1. orthorhombic SrRuO3: r2SCAN meta-GGA atomic volume 12.1 Å^3/atom [observed: volume 12.08 Å³/atom (diffraction)]
2. NaCoGe2O6 in P-31m, temperature: 300: Boltzmann equation in the hybrid HSE06 orientationally averaged κph at room temperature from the BTE with HSE06 force constants 13.71 W/(m K), LTC in the most thermally resistive direction at room temperature from the phonon Boltzmann equation at the HSE06 level 1.59 W/(m K), ratio of maximum to minimum directional lattice thermal conductivity at room temperature from the Boltzmann transport equation with HSE06 12.44, mode-averaged relative phonon linewidth ⟨Γ/ω⟩ (HSE06 + BTE, 300 K) 1.41 %, off-diagonal share of the lattice thermal conductivity at room temperature in an HSE06 BTE calculation 4.26 %
3. VO in Pmmn, double counting: following, kelvin: 600: r2SCAN+DMFT at 600 K magnetic-ion PDOS normalized to the total DOS at the poorer DMFT gap edge (0 when the gap is absent or determined by a wide band) 92 %
4. CuAu-ordered Ga2AsP in P-4m2: HSE06 hybrid DFT calculated smallest direct band-gap energy Eg,dir 1.90 eV, ρ_calc 4.71 g/cm3, energy relative to competing phases 9 meV atom⁻¹ [observed: GaP0.5As0.5 (alloy, F-43m): smallest direct gap 2.04 eV (polycrystal, 1e+17 carriers per cm³, 300 K, electroreflectance)]
5. SrBe4ZrO7 in P63mc, temperature: 300: r2SCAN meta-GGA lattice thermal conductivity along the c axis at room temperature (BTE, r2SCAN) 7.27 W/(m K), lattice heat conductivity over linear thermal expansivity (λ_lat/α) at room temperature with the r2SCAN functional 1.19 MW/m
6. Cr2(SO4)3 in R-3: r2SCAN+U ρ_calc 3.08 g/cm3, energy relative to competing phases -203 meV atom⁻¹ [observed: density 3 g/cm³]
7. LiPdF5 in C2/c: r2SCAN meta-GGA magnetic moment per atom 0.00 Bohr magnetons per atom
8. V2Mo2O11 in R-3m: r2SCAN+U magnetic moment per atom 0.00 Bohr magnetons per atom